Compound & Space group & System & Functional & Remark & Result & experimental value \\
\hline
Y3Ru2Cd & P4/mmm & - & PBEsol & - & volume 21.0 Å³ per atom & - \\
tetragonal Sb$_{2}$Al$_{3}$P$_{5}$ & I-4m2 & at 3 GPa & MACE-MPA-0 (machine-learned potential) & without LO-TO splitting & top optical phonon 437 cm⁻¹ & - \\
cubic Fr$_{2}$NaGaCl$_{6}$ & Fm-3m & - & r²SCAN+D3(BJ)-ATM & - & static permittivity 7.1 & - \\
tetragonal Zr$_{2}$ZnAl & I4/mmm & - & PET-MAD-S 1.6 (machine-learned potential) & - & volume 18.7 Å³ per atom & - \\
monoclinic Na$_{2}$TeBr$_{3}$Cl$_{3}$ & Cm & - & PBEsol & - & energy of formation -1.09 eV per atom & - \\
ZrPtRuZn & F-43m & - & r2SCAN & - & energy of formation -0.71 eV per atom & - \\
rhombohedral Sc$_{2}$ZnSnO$_{6}$ & R3 & -1% uniaxial strain along [0001] & r2SCAN & - & lowest optical phonon at the zone centre (negative if imaginary) 118.5 cm⁻¹; mean electronic relative permittivity 4.295; long-wavelength refractive index (mean over directions) 2.072; birefringence (extraordinary less ordinary index) -0.063 & - \\
orthorhombic TaAl$_{2}$W$_{6}$Ti$_{3}$ & Imm2 & - & MACE-MPA-0 (machine-learned potential) & - & energy of formation -0.08 eV per atom & - \\
rhombohedral AgCuAl$_{2}$ & R3m & - & r2SCAN & - & lattice constant a 2.850 Å; lattice constant c 25.45 Å; density 6.272 g/cm³; mean distance to the nearest neighbour 2.622 Å & - \\
vacancy-ordered double perovskite Cs$_{2}$ZrBr$_{6}$ & Fm-3m & on the lattice of Rb2ZrBr6 & PBEsol & - & lowest optical phonon at the zone centre (negative if imaginary) 33.91 cm⁻¹; mean electronic relative permittivity 3.849; long-wavelength refractive index (mean over directions) 1.962; birefringence (extraordinary less ordinary index) 0.000 & - \\
orthorhombic Sb$_{2}$GeO$_{5}$ & Cmc2$_{1}$ & - & DD-PBE0 & - & theoretical band gap 4.05 eV & - \\
thortveitite-type Sc$_{2}$Ge$_{2}$O$_{7}$ & - & - & PBEsol & - & volume 12.4 Å³ per atom & - \\
trigonal YAlO$_{3}$ & P3m1 & - & GAM & - & theoretical smallest direct gap 2.950 eV & - \\
NbTi5C6 & P-3m1 & +1.5% uniaxial strain along [0001] & HSE06 & - & density of states within about 0.4 eV of the Fermi level 0.159 states/eV per atom; energy relative to the unstrained cell 3.751 meV/atom; uniaxial stress, positive in tension 7.729 GPa & - \\
rhombohedral ordered In$_{0.4}$Al$_{0.6}$P$_{0.8}$Sb$_{0.2}$ & R3m & -1% biaxial strain in the (11-20) plane & PBEsol & - & volume 23.7 Å³ per atom & - \\
cubic ReO3 & Pm-3m & at 12 GPa & SOGGA & - & density of states within about 0.2 eV of the Fermi level 0.203 states/eV per atom; mean Fermi velocity 9.254 10⁵ m/s; Drude plasma energy (mean over directions) 5.990 eV; resistivity times mean free path, ρλ (mean over directions) 12.67 10⁻¹⁶ Ω m² & ReO3 (Pm-3m): plasma energy = 5.5 eV (by Drude analysis of optical data, on a bulk sample) \\
rhombohedral ordered Mg$_{0.5}$Zn$_{0.5}$O & R3m & at 5 GPa & LAK & - & volume 11.7 Å³ per atom & - \\
orthorhombic ordered Ga$_{0.2}$Al$_{0.8}$P$_{0.4}$As$_{0.6}$ & Imm2 & - & SOGGA & - & hole mass (harmonic mean over directions) 0.262 m_e & - \\
orthorhombic Zr$_{4}$N & Cmmm & - & PBEsol & - & volume 18.9 Å³ per atom & - \\
tetragonal MgPd$_{2}$Ag & P4/mmm & - & LDA & - & energy of formation -0.42 eV per atom & - \\
trigonal In$_{2}$Al$_{4}$P$_{3}$As$_{3}$ & P3m1 & -1% biaxial strain in the (0001) plane & r2SCAN & - & lowest optical phonon at the zone centre (negative if imaginary) 36.45 cm⁻¹ & - \\
AlSb & - & +1.6% biaxial strain in the (110) plane & r2SCAN & - & volume 30.2 Å³ per atom & unstrained AlSb (F-43m): volume = 28.86 Å³/atom (diffraction) \\
rhombohedral MgCd$_{3}$Zn$_{3}$Se$_{7}$ & R3m & - & r2SCAN & - & mean electron mass 0.13 electron masses & - \\
trigonal InCdVBr$_{6}$ & P312 & - & HSE06 & - & energy of formation -1.09 eV per atom & - \\
triclinic Nb$_{2}$TiSnS$_{8}$ & P-1 & - & r²SCAN+D3(BJ) & without LO-TO splitting & top optical phonon 344 cm⁻¹ & - \\
hexagonal Mo$_{2}$CuC & P6$_{3}$/mmc & on the lattice of Nb2CuC & r2SCAN & - & density of states within about 0.2 eV of the Fermi level 0.545 states/eV per atom & - \\
KTe & Pbam & -2.4% biaxial strain in the (001) plane, other dimensions held & LDA & - & theoretical band gap 0.69 eV & - \\
orthorhombic RbKAuAs & Ama2 & at 3 GPa & r2SCAN & doubtful & static permittivity 10.3 & - \\
tetragonal Sr$_{2}$PtH$_{4}$ & I4/mmm & +2% biaxial strain in the (001) plane, other dimensions held & r2SCAN & - & energy relative to the unstrained cell 3.868 meV/atom; mean in-plane stress, positive in tension 2.024 GPa & - \\
tetragonal ordered ZrIn$_{0.5}$Al$_{0.5}$ & P4/mmm & - & HSE06 & - & elastic constant C13 65.06 GPa; elastic constant C33 169.0 GPa; elastic constant C44 84.18 GPa; Poisson's ratio (Hill average) 0.262; longitudinal speed of sound in a polycrystal 5.253 km/s; transverse speed of sound in a polycrystal 2.983 km/s & - \\
Al5As4Sb & Imm2 & - & r2SCAN & doubtful: two programs disagree under PBEsol & volume 24.1 Å³ per atom & - \\
trigonal ordered Zr$_{0.5}$Hf$_{0.5}$S$_{1.5}$Se$_{0.5}$ & P3m1 & - & r²SCAN+rVV10 & - & lowest optical phonon at the zone centre (negative if imaginary) 25.81 cm⁻¹ & - \\